B1 CsF by r²SCAN => volume 27.2 Å³/atom; vs measured: volume 27.11 Å³/atom (diffraction)
NbWTe4 (P-6m2), -3% biaxial strain in the (0001) plane by rev-vdW-DF2 => volume 25.2 Å³/atom
In3PAs2 (Imm2) by r²SCAN => volume 27.5 Å³/atom
HfTi2MoSi4 (Pmmm) by GGA-PBE => volume 15.4 Å³/atom
CoAgAl2 (P4/mmm), spins alternating (110) planes by LDA => volume 13.2 Å³/atom
YRu3Si2 (P6/mmm) by GGA-PBEsol => volume 15.7 Å³/atom
B2 WMo (Pm-3m), -0.75% biaxial strain in the (001) plane by PET-MAD-S 1.6 (machine-learned potential) => volume 15.8 Å³/atom
Ti2SiGe (Pmmm) by GGA-PBE => volume 15.4 Å³/atom